[r²SCAN] Pb2TiRuO6 (P4/mmm, tetragonal) (remark: doubtful): formation enthalpy = -1.82 eV per atom
[r²SCAN] L12 Ni3Si (remark: doubtful: it includes the strain energy of another functional's geometry): formation enthalpy = -0.43 eV per atom [experimental value: formation enthalpy = -149 kJ/mol, or -0.386 eV/atom (298 K)]
[PBE+rVV10L] Pb2TiTaO6 (P4/mmm, tetragonal) (remark: doubtful: it includes the strain energy of another functional's geometry): formation enthalpy = -2.27 eV per atom
[SCAN] Ta2VN3 (P-6, hexagonal) (remark: doubtful: it includes the strain energy of another functional's geometry): formation enthalpy = -1.23 eV per atom
[SevenNet-l3i5 (machine-learned potential)] SnGe4Pb (C2, monoclinic): formation enthalpy = 0.19 eV per atom
[PBE] FeCoNi (I4mm): formation enthalpy = 0.00 eV per atom
[LAK] CaTiMoO6 (P312, trigonal) (remark: doubtful: it includes the strain energy of another functional's geometry): formation enthalpy = -2.93 eV per atom
[MACE-MPA-0 (machine-learned potential)] SnCdSSe (R3m, rhombohedral): formation enthalpy = -0.45 eV per atom
[PBE] monoclinic Bi2O3 (remark: doubtful: it includes the strain energy of another functional's geometry): formation enthalpy = -1.19 eV per atom [experimental value: formation enthalpy = -577 kJ/mol (298 K)]
[PET-OMat-S (machine-learned potential)] B2PSb (R3m, rhombohedral): formation enthalpy = 0.14 eV per atom
[PBEsol] PtPdCo2Ge4 (Pm) (remark: doubtful: it includes the strain energy of another functional's geometry): formation enthalpy = -0.37 eV per atom
[PBE] La2ScNbO7 (Ama2, orthorhombic) (remark: doubtful: it includes the strain energy of another functional's geometry): formation enthalpy = -3.21 eV per atom
[PBEsol] Ta2O5 (Cmmm, orthorhombic): formation enthalpy = -2.88 eV per atom [experimental value: Ta2O5 (phase not stated): formation enthalpy = -2090 kJ/mol (298 K)]
[PBEsol] Ta2W2S4Te3Se, 2D form: formation enthalpy = -0.60 eV per atom
[PBE] CdZnO2 (P-6m2, hexagonal): formation enthalpy = -1.06 eV per atom
[PET-OMat-S (machine-learned potential)] TaZr2MoB8 (Pmmm, orthorhombic): formation enthalpy = -0.74 eV per atom
[PBE+U] ZnMnF5 (C2/c): formation enthalpy = -2.68 eV per atom
[revPBE] ZrTi3O8 (P-4m2) (remark: doubtful: it includes the strain energy of another functional's geometry): formation enthalpy = -2.98 eV per atom
[PBEsol] YPt2InAs (P4/nmm, tetragonal): formation enthalpy = -0.68 eV per atom
[PBE+U] Ca2Ag3VO6 (Fddd): formation enthalpy = -1.87 eV per atom
[PBE] Ti3Hf2CrN6 (P-6, hexagonal) (remark: doubtful: it includes the strain energy of another functional's geometry): formation enthalpy = -1.38 eV per atom
[PBEsol] Sr2ZrTiO6 (I4/m, tetragonal): formation enthalpy = -3.31 eV per atom
[PBEsol] HfSSe, 2D form (remark: doubtful: it includes the strain energy of another functional's geometry): formation enthalpy = -1.44 eV per atom
[MACE-MPA-0 (machine-learned potential)] CsRbZrI6 (F-43m, cubic): formation enthalpy = -1.41 eV per atom
[PBE] TiVCu3In3 (P4mm, tetragonal) (remark: doubtful: it includes the strain energy of another functional's geometry): formation enthalpy = 0.11 eV per atom
[PBE] W2MoGeSi5 (Cm, monoclinic): formation enthalpy = -0.31 eV per atom
[r²SCAN] L10 NiFe (P4/mmm) (remark: doubtful: it includes the strain energy of another functional's geometry): formation enthalpy = -0.10 eV per atom
[BLYP] NbC (P6_3mc, hexagonal) (remark: doubtful: it includes the strain energy of another functional's geometry): formation enthalpy = -0.23 eV per atom [experimental value: NbC (cubic, Fm-3m): formation enthalpy = -33.6 kcal/mol, or -0.729 eV/atom]
[PBE] cubic perovskite BaZrO3, starting from the R3m structure: formation enthalpy = -3.28 eV per atom [experimental value: formation enthalpy = -1780 kJ/mol (298 K, Barin's thermochemical tables)]
[SevenNet-0 (machine-learned potential)] PbCaNb2O6 (P4/mmm): formation enthalpy = -2.34 eV per atom
[PBEsol] VNiSi (F-43m): formation enthalpy = -0.36 eV per atom
[PBEsol] Cd2In3ScO8 (R-3m, rhombohedral): formation enthalpy = -1.86 eV per atom